DFT results

crystal & space group & measured & theory & remark & volume [Å³ per atom] \\
\hline
Mn$_3$Al$_2$Si$_3$O$_{12}$ & Ia-3d & volume = 9.83 Å³/atom (293 K, diffraction) & revPBE & - & 10.3 \\
kagome-staircase nickel orthovanadate & - & volume = 10.65 Å³/atom (diffraction) & PBE0 & - & 10.7 \\
zinc blende boron antimonide & - & - & LAK & - & 18.9 \\
lanthanum orthoferrite (LaFeO$_3$) & - & volume = 12.14 Å³/atom (275 K, diffraction) & revPBE & - & 12.7 \\
ZnSeO$_3$ (zinc selenite) & Pbca & volume = 13.40 Å³/atom (diffraction) & vdW-DF2 & - & 14.7 \\
half-Heusler GdPdBi & - & - & RPBE & - & 26.8 \\
Ti2AlN & P63/mmc & - & r2SCAN+D4 & - & 13.0 \\
cubic perovskite cesium trichlorostannate & - & volume = 33.35 Å³/atom (diffraction) & BLYP & - & 38.0 \\
karrooite (magnesium dititanate) & Cmcm & volume = 11.37 Å³/atom (diffraction) & r2SCAN+D4 & - & 11.3 \\
alpha-aluminum oxide hydroxide & - & volume = 7.38 Å³/atom (diffraction) & HSE06 & - & 7.3 \\
Cu2NiSn & Fm-3m & volume = 13.26 Å³/atom (diffraction) & PBE & - & 14.0 \\
InTe (indium(II) telluride) & Fm-3m & volume = 29.22 Å³/atom (diffraction) & LDA & - & 28.4 \\
zircon-type yttrium chromate(V) & - & volume = 13.17 Å³/atom (diffraction) & PBE+D3 & D3 may have made this false & 13.5 \\
La$_3$Ni & Pnma & - & r2SCAN+D4 & - & 29.8 \\
Cs2AgBiCl6 double perovskite & Fm-3m & volume = 31.43 Å³/atom (293 K, diffraction) & vdW-DF-cx & - & 30.8 \\
SrMgSnSe4 & Fdd2 & volume = 28.47 Å³/atom (293 K, diffraction) & rev-vdW-DF2 & - & 28.8 \\
α-NaFeO2-type KBiSe$_2$ & - & volume = 30.22 Å³/atom (298 K, diffraction) & r2SCAN-L & - & 30.4 \\
Ru2Ge3 & P-4c2 & volume = 14.76 Å³/atom (diffraction) & r²SCAN & - & 15.3 \\
LaRu4P12 & Im-3 & - & revPBE & - & 15.8 \\
YCu$_2$ & Imma & volume = 18.07 Å³/atom (diffraction) & HSE06+D3 & - & 16.9 \\
half-Heusler niobium iron antimonide & - & - & r2SCAN+D4 & - & 17.2 \\
pyrite-type manganese ditelluride & - & volume = 27.89 Å³/atom (diffraction) & BEEF-vdW & - & 28.4 \\
BaMgF$_4$ (barium magnesium tetrafluoride) & Cmc2$_1$ & volume = 14.50 Å³/atom (200 K, diffraction) & r²SCAN & - & 14.4 \\
GdRh$_2$Si$_2$ & I4/mmm & - & optB88-vdW & - & 16.7 \\
Cu (copper) & Fm-3m & volume = 11.50 Å³/atom (diffraction) & PBE0 & - & 12.0 \\
ICl (iodine chloride) & P2$_1$/c & volume = 35.72 Å³/atom (diffraction) & r²SCAN & - & 37.3 \\
CaNb2O6 & Pbcn & volume = 12.41 Å³/atom (diffraction) & LDA & - & 12.0 \\
Heusler Ni$_2$MnSn & Fm-3m & volume = 13.91 Å³/atom (diffraction) & MACE-MPA-0 (a learned potential that was trained on PBE), at its own relaxed structure and not DFT's & - & 13.9 \\
IrGe & Pnma & volume = 15.37 Å³/atom (diffraction) & OFR2 & - & 15.5 \\
Tl$_6$SeI$_4$ (thallium selenide iodide) & P4/mnc & volume = 37.04 Å³/atom (diffraction) & PBE0 & - & 40.6 \\
LiBO$_2$ (lithium metaborate) & P2$_1$/c & volume = 9.26 Å³/atom (diffraction) & PBEsol & - & 9.3 \\
orthorhombic gadolinium scandium oxide & - & volume = 12.47 Å³/atom (diffraction) & r2SCAN+D3 & - & 12.4 \\